{"formula": "ZnAl2Se2S2", "sg": "C2", "xc": "Boltzmann equation in the hybrid HSE06", "coherence (tunnelling) conductivity normalised to total κL at 300 K (HSE06 + BTE) [%]": 0.52, "lattice thermal conductivity anisotropy ratio κ_max/κ_min at 300 K (BTE, HSE06)": 1.34, "lattice thermal conductivity along the least conductive direction at 300 K (BTE, HSE06) [W/(m K)]": 9.08, "mean relative phonon linewidth at 300 K (BTE, HSE06) [%]": 0.88, "average lattice thermal conductivity at 300 K from the Boltzmann transport equation (HSE06) [W/(m K)]": 10.64, "average lattice thermal conductivity at 300 K for a grain size of 20 nm (HSE06) [W/(m K)]": 2.13}
{"formula": "cubic BaZrO3", "sg": "Pm-3m", "xc": "r²SCAN with the gap of HSE06, with independent particles", "film extinction coefficient at 365 nm": 0.00, "optical constant n of the film at a wavelength of 365 nm": 2.15}
{"formula": "hexagonal Ba(SH)Br", "sg": "P63mc", "xc": "r²SCAN+rVV10", "incompressibility [GPa]": 21}
{"formula": "(11-20) rhombohedral CdGaPS surface", "sg": "R3m", "xc": "r²SCAN+rVV10", "surface energy [J m⁻²]": 0.74}
{"formula": "Zn2SnO4", "sg": "R-3", "xc": "r²SCAN with independent particles and HSE06's gap, where absorption reaches 1 per μm", "remark": "0.35 eV above the gap", "absorption onset (α = 1 μm⁻¹) [eV]": 3.22}
{"formula": "SnAsTe3", "sg": "R3m", "xc": "r2SCAN", "hyperbolic bandwidth [eV]": 0.00, "C*": 5, "L*": 87, "a*": -2, "b* value": -5, "smallest eigenvalue of the plasma frequency tensor [eV]": 4.22}
{"formula": "cubic Ti3Zn2O", "sg": "P4132", "xc": "r2SCAN", "mean linear thermal expansion coefficient at 300 K within the full quasi-harmonic approximation (r2SCAN) [×10⁻⁶ K⁻¹]": 10.6, "degree of cancellation of the positive thermal expansivity contribution by negative-γ phonon modes at T = 300 K (r2SCAN meta-GGA) [%]": 0.00}
{"formula": "orthorhombic AgTaWO6", "sg": "Ima2", "xc": "the RPA on formation and cohesion (on r²SCAN's orbitals)", "RPA formation energy [eV/atom]": -2.12, "RPA cohesive energy [eV/atom]": 5.90}
{"formula": "211 MAX phase V2AlC", "xc": "anisotropic Eliashberg theory in r²SCAN", "r2SCAN superconducting critical temperature from the anisotropic Eliashberg equations with any spin–orbit coupling (SOC) correction applied [K]": 0.2}
{"formula": "hexagonal MnPtAl", "sg": "P63/mmc", "xc": "Meep, on r²SCAN", "248 nm extinction ratio as a wire-grid polarizer [dB]": 24.9, "wire-grid transmission for the passed polarisation at 248 nm [%]": 44}
{"formula": "sulvanite Cu3NbTe4", "case": "temperature: 300", "xc": "HSE06", "phonon thermal conductivity along c at 300 K from Boltzmann transport calculations with the HSE06 hybrid functional [W/(m K)]": 4.35}
{"formula": "monoclinic LiNiBO3", "sg": "C2/c", "xc": "r²SCAN+U", "calculated density [g/cc]": 3.69, "E_hull (compound itself excluded from the hull) [meV atom⁻¹]": 57}
{"formula": "full-Heusler Pd2HfIn", "xc": "r2SCAN", "calculated density [g/cc]": 12.01, "E_coh per atom [eV/atom]": 4.99, "DOS at the Fermi level [per eV per atom]": 0.546}
{"formula": "FeSi-type TcSi", "xc": "r2SCAN", "enthalpy of formation [eV/atom]": -0.52}
{"formula": "rhombohedral Zn3Al2Te6", "sg": "R3", "xc": "r²SCAN+rVV10", "magnetic moment [μB/atom]": 0.00}
{"formula": "monoclinic Ni6(P3O10)(P2O7)2", "sg": "P21/m", "xc": "r²SCAN+U", "volume [A^3/atom]": 11.2}
{"formula": "MgAl2SiN4", "sg": "Pmn21", "xc": "HSE06", "enthalpy of formation [eV/atom]": -1.38}
{"formula": "(114) tetragonal Sr2AlSbO6 surface", "sg": "I4/m", "xc": "r²SCAN+rVV10", "surface energy [J m⁻²]": 1.84}
{"formula": "trigonal MnCuSb2", "sg": "P-3m1", "xc": "r²SCAN, for the best-conducting or the mean polarisation", "lowest plasmon energy for the electric field along the most conductive direction or averaged over directions [eV]": 15.76}
{"formula": "(110) tetragonal GdCuAl3 surface", "sg": "I4mm", "xc": "r2SCAN", "E_vac − EF [eV]": 4.09}
{"formula": "orthorhombic GeS", "sg": "Pnma", "xc": "r²SCAN+D3", "calculated direct band gap [eV]": 1.34, "measured": "smallest direct gap = 1.59 eV (single crystal, 295 K, photoreflectance)"}
{"formula": "trigonal Rb3DyV2O8", "sg": "P-3m1", "xc": "HSE06", "remark": "4f levels left out", "calculated Eg [eV]": 4.98}
{"formula": "monoclinic Mo2SbAs3O12", "sg": "Pm", "xc": "Boltzmann equation in r²SCAN", "fraction of the phonon thermal conductivity carried by interband tunneling at 300 K (r2SCAN BTE) [%]": 12.30, "κph anisotropy ratio (max/min, 300 K, r2SCAN-BTE)": 1.93, "lowest principal lattice thermal conductivity at 300 K from the phonon Boltzmann equation with r2SCAN force constants [W/(m K)]": 2.46, "mean ratio of phonon line width to phonon frequency at 300 K (DFT-BTE, r2SCAN) [%]": 2.44, "Tr(κL)/3 at 300 K from DFT (r2SCAN) and the Boltzmann transport equation [W/(m K)]": 3.48}
{"formula": "tetragonal ordered Mg0.5Hg0.5SiAs2", "sg": "I-4", "xc": "r²SCANh", "calculated direct band gap [eV]": 1.64, "calculated Eg (with SOC) [eV]": 1.58, "calculated density [g/cc]": 5.13, "E_hull (compound itself excluded from the hull) [meV atom⁻¹]": 10}
{"formula": "trigonal La2O2Te", "sg": "P-3m1", "xc": "r²SCAN+rVV10", "incompressibility [GPa]": 89}
{"formula": "trigonal CoPtAsO6", "sg": "P-31c", "xc": "Boltzmann equation in r²SCAN+U", "relative contribution of phonon coherences to the lattice thermal conductivity at 300 K (BTE, r2SCAN+U) [%]": 1.59, "r2SCAN+U average phonon linewidth-to-frequency ratio at 300 K [%]": 0.9}
{"formula": "monoclinic CuNb2Te4", "sg": "Pm", "xc": "r²SCAN+rVV10", "ωp,mid/ωp,max (principal values)": 0.61, "flat-surface solar absorptance [%]": 59, "visible light transmission (VLT) at 10 nm film thickness [%]": 38, "plasmonic quality factor −ε1/ε2 at 633 nm": 0.00, "reflectance at 633 nm [%]": 36, "polarization contrast in reflectance at 633 nm [points]": 7}
{"formula": "antiperovskite Y3TlC", "sg": "Pm-3m", "xc": "r2SCAN", "enthalpy of formation [eV/atom]": -0.64}
{"formula": "Li4CdIn3", "sg": "P-4m2", "xc": "r²SCAN+rVV10", "enthalpy of formation [eV/atom]": -0.36}
{"formula": "rhombohedral KTi4Se8", "sg": "R-3m", "xc": "r²SCAN+rVV10", "volume [A^3/atom]": 27.2}
{"formula": "tetragonal Al8Si", "sg": "I4/mmm", "xc": "r2SCAN", "calculated density [g/cc]": 2.88, "E_hull (compound itself excluded from the hull) [meV atom⁻¹]": 64, "E_coh per atom [eV/atom]": 3.65, "DOS at the Fermi level [per eV per atom]": 0.38}
{"formula": "orthorhombic Sr7ZrN6", "sg": "Pbcn", "xc": "r2SCAN", "shear modulus [GPa]": 28, "Young's modulus (Y) [GPa]": 70}